Compound & Space group & Case & expt. & Theory & Remark & Result \\
\hline
NiSiY & No. 62 & - & - & DFT-PBE & - & largest on-site spin moment 0.000 μ_B \\
SrNi5P3 & Cmcm & - & - & DFT-PBE & - & largest on-site spin moment 0.000 μ_B \\
Mn2PI & Cm & -3% uniaxial strain along [100], other dimensions held & - & DFT-PBE & - & largest on-site spin moment 3.682 μ_B; strain energy E$_{s}$ 5.493 meV atom⁻¹; uniaxial stress (tension positive) -2.583 GPa \\
CsVBr3 & P63/mmc & spins alternating (0001) planes & CsVBr3 (P63/mmc): ordered moment = 1.87 μB (for V, neutron diffraction) & DFT-PBE & - & largest on-site spin moment 2.946 μ_B \\
MgNi$_{3}$O$_{4}$ & No. 166 & at 6 GPa & - & DFT-PBEsol & - & largest on-site spin moment 1.231 μ_B \\
O$_{6}$RuSr$_{2}$Ti & No. 127 & - & - & DFT-PBE & - & largest on-site spin moment 1.232 μ_B; energy per atom referenced to the I4/m atomic arrangement 7.959 meV atom⁻¹ \\
monoclinic Li$_{2}$MnO$_{3}$ & - & - & ordered moment = 2.296 μB (single crystal, for Mn, 10 K, single-crystal neutron diffraction) & RPBE & not the ground state & largest on-site spin moment 2.657 μ_B \\
CsCl-type MnPd & - & +1.5% biaxial strain in the (001) plane, other dimensions held & unstrained MnPd (P4/mmm): ordered moment = 4.4 μB (for Mn, neutron diffraction) & SCAN & doubtful: the cells may differ in a second way, such as a distortion that only some of them made, so their differences needn't come from the stated change & largest on-site spin moment 4.154 μ_B \\